Calculated properties

GGA-PBE gives BiTaSe₄ (space group Cm) (remark: doubtful: it includes the strain energy of another functional's geometry) a formation energy per atom of -0.4 eV atom⁻¹.

WC predicts that the MoGeSi(110) surface (space group I4mm) (11.6 Å thick) has a density of states within about 0.2 eV of the Fermi energy of 0.583 states/eV per atom.

PBE+D3(BJ) predicts that a sheet of In2GaSe3 (space group Cm) (2 layers) has a mean distance to the closest neighbouring atom of 2.580 Å, a thickness t measured between outermost atomic centres of 13.61 Å and an average layer spacing d_avg of 8.230 Å.

GGA-PBEsol predicts that Zn_{Ga} (site 2 of 5) in Ga₅AlP₄As₂ (space group P3m1) (doped with 5% zinc) has a unit-cell parameter a of 3.879 Å, a c-axis lattice parameter of 19.26 Å, a mean dopant-site bond length (CN = 4) of 2.349 Å and a relative change in volume per atom of -0.164 %.

r²SCAN predicts that neutral V_{Te} (next to 4 Hf) in a sheet of hafnium tritelluride (Hf-rich limit, 32-atom supercell) (remark: doubtful: it includes the strain energy of another functional's geometry) has a ΔE_f of 0.9 eV.

Experimentally, PtNi3 (Pm-3m) has a saturation moment per atom of 0.415 μB (Cu3Au type, 0 K, ordered state). GGA-PBEsol gives L12 PtNi₃ (space group Pm3̄m) a net spin moment of 0.6 μB/atom.

GGA-PBE predicts that neutral V_{Ti} in TiNbO₄ (space group P4̄2₁m) (24-atom supercell, referenced to the pure elements) (remark: doubtful: it includes the strain energy of another functional's geometry) has a ΔE_f of 3.3 eV.

GGA-PBE predicts that Mg₂Zn (space group I4/mmm) has a density of states within about 0.2 eV of the Fermi energy of 0.333 states/eV per atom and a Fermi-surface average of v_F of 11.88 10⁵ m/s.

As measured, TiCo (Pm-3m) has a formation enthalpy of -82.6 kJ/mol, or -0.428 eV/atom (298 K, direct synthesis calorimetry). optB88-vdW predicts that TiCo (space group Pm3̄m) (remark: doubtful: it includes the strain energy of another functional's geometry) has a formation energy per atom of -0.4 eV atom⁻¹.

PET-MAD-S 1.6 (machine-learned potential) predicts that CsLaCdN2 (space group Cmc21) has a Voigt–Reuss–Hill shear modulus of 25.70 GPa and an E_Hill of 67.17 GPa.

PBE+D3(BJ) gives the GeSiO₄(001) surface (space group P2₁/c) (4.7 Å thick) an EA of 4.0 eV.

GGA-PBEsol gives Sc_{Zr} in PZT 50/50 (space group I4mm) (1 of 4 replaced) a unit-cell parameter a of 5.644 Å, a c-axis lattice parameter of 8.327 Å, a mean dopant-site bond length (CN = 6) of 2.114 Å and a relative change in volume per atom of -0.516 %.

LDA predicts that Br_{Te} (next to 3 W) in WVS₂Te₂ (space group P3m1) (doped with 12.5% bromine) has a density of states within about 0.4 eV of the Fermi energy of 0.510 states/eV per atom, a spin polarization P close to the Fermi level of -7.46 %, a total spin magnetic moment of the cell of 1.56 Bohr magnetons and a maximum atom-resolved spin moment of 0.329 Bohr magnetons.

GLLB-SC predicts that a sheet of WSeTe (space group P-3m1) (2 layers) has a hole effective mass m_h* harmonically averaged over directions of 0.518 m_0.

GGA-PBEsol predicts that Ti₂GeSi₃ (space group C2) has a formation energy per atom of -0.6 eV atom⁻¹.

GGA-PBE predicts that a sheet of bismuth(III) sulfide has an EA of 5.4 eV.